Computed values

MACE-MPA-0 (machine-learned potential) run on orthorhombic CrIr₂Zn in Cmmm, no. 65 finished: mean atomic volume = 14 Å3/atom
GGA-PBEsol run on Au2GaBS4 in I-4 finished: mean atomic volume = 18 Å3/atom
GGA-PBEsol run on tetragonal ordered BeSe₀.₄Te₀.₆ in I-4m2, no. 119, at 6 GPa finished: mean atomic volume = 18 Å3/atom
HSE06+D3 run on trigonal Lu₂H₂ClI₃ in P3m1, no. 156 finished: mean atomic volume = 24 Å3/atom
MACE-MPA-0 (machine-learned potential) run on rhombohedral TeO₃ (tellurium(VI) oxide) in R-3c, no. 167, +3% uniaxial strain along [0001] finished: mean atomic volume = 12 Å3/atom [observed: unstrained TeO3 (R-3c): volume 11.27 Å³/atom (diffraction)]
HSE run on trigonal PbSi₂CGe₂ in P3m1, no. 156, +2% biaxial strain in the (11-20) plane finished: mean atomic volume = 21 Å3/atom
GGA-PBEsol run on hexagonal Nb₄Ag₃ in P6/mmm, no. 191 finished: mean atomic volume = 17 Å3/atom
PET-MAD-S 1.6 (machine-learned potential) run on Ti2AlC MAX phase in P63/mmc finished: mean atomic volume = 14 Å3/atom
GGA-PBEsol run on orthorhombic BiNbO₄ (bismuth orthoniobate) in Cmc2₁, no. 36, +1% biaxial strain in the (001) plane finished: mean atomic volume = 14 Å3/atom [observed: unstrained BiNbO4 (P-1): volume 13.55 Å³/atom (diffraction)]
LDA run on monoclinic ScBrI₂ in Cm, no. 8 finished: mean atomic volume = 37 Å3/atom
PET-MAD-S 1.6 (machine-learned potential) run on tetragonal Fr₂LuAgI₂Br₄ in I4/mmm, no. 139 finished: mean atomic volume = 38 Å3/atom
PET-MAD-S 1.6 (machine-learned potential) run on cubic BaSrCaMoO₆ in F-43m, no. 216 finished: mean atomic volume = 14 Å3/atom
r²SCAN run on A15 Mo₃Al in Pm-3n, no. 223 finished: mean atomic volume = 15 Å3/atom
r²SCAN run on La2AsSe in P4/mmm finished: mean atomic volume = 29 Å3/atom
SG4 run on rhombohedral Pb₃CdSnTe₅ in R3m, no. 160 finished: mean atomic volume = 31 Å3/atom
PET-MAD-S 1.6 (machine-learned potential) run on PtGeTe in P213 finished: mean atomic volume = 21 Å3/atom
HSE run on cubic MgTe (magnesium telluride) in F-43m, no. 216 finished: mean atomic volume = 34 Å3/atom [observed: MgTe (P63mc): volume 32.42 Å³/atom (diffraction)]
N12 run on tetragonal ScTi₂InC in P4/mmm, no. 123 finished: mean atomic volume = 16 Å3/atom
r²SCAN run on rhombohedral NaBiTe₂ in R-3m, no. 166 finished: mean atomic volume = 33 Å3/atom
r²SCAN run on rhombohedral Ga₄Al₃PAs₆ in R3m, no. 160 finished: mean atomic volume = 22 Å3/atom
GGA-PBEsol run on orthorhombic AgInAu in Ima2, no. 46 finished: mean atomic volume = 19 Å3/atom
GGA-PBEsol run on YZrFeAl3 in R3m finished: mean atomic volume = 17 Å3/atom
HSE run on SrAg2GeSi in Fmm2 finished: mean atomic volume = 21 Å3/atom
PET-MAD-S 1.6+D3(BJ) (machine-learned potential) run on In3Al2AsSb4 in R3m finished: mean atomic volume = 31 Å3/atom
TPSS run on cubic Ta₂VMo in Fm-3m, no. 225 finished: mean atomic volume = 16 Å3/atom
r2SCAN+SOC run on IrRhIn2 in P4/mmm finished: mean atomic volume = 17 Å3/atom
PET-MAD-S 1.6 (machine-learned potential) run on beta-tungsten monoboride in Cmcm, no. 63 finished: mean atomic volume = 10 Å3/atom [observed: WB (I41/amd): volume 10.27 Å³/atom (diffraction)]
BEEF-vdW run on cubic TaCr₂ in Fd-3m, no. 227, +2% uniaxial strain along [111] finished: mean atomic volume = 14 Å3/atom [observed: unstrained TaCr2 (P63/mmc): volume 14.11 Å³/atom (diffraction)]
r²SCAN run on Hf2Ta2CN2 in Imm2 finished: mean atomic volume = 13 Å3/atom
PET-MAD-S 1.6 (machine-learned potential) run on tetragonal Sc₃ZnAlIn in I4/mmm, no. 139 finished: mean atomic volume = 20 Å3/atom
r2SCAN+rVV10+SOC run on orthorhombic NbMo in Amm2, no. 38 finished: mean atomic volume = 17 Å3/atom
r²SCAN run on Ba3As6N8O6 in P-3 finished: mean atomic volume = 15 Å3/atom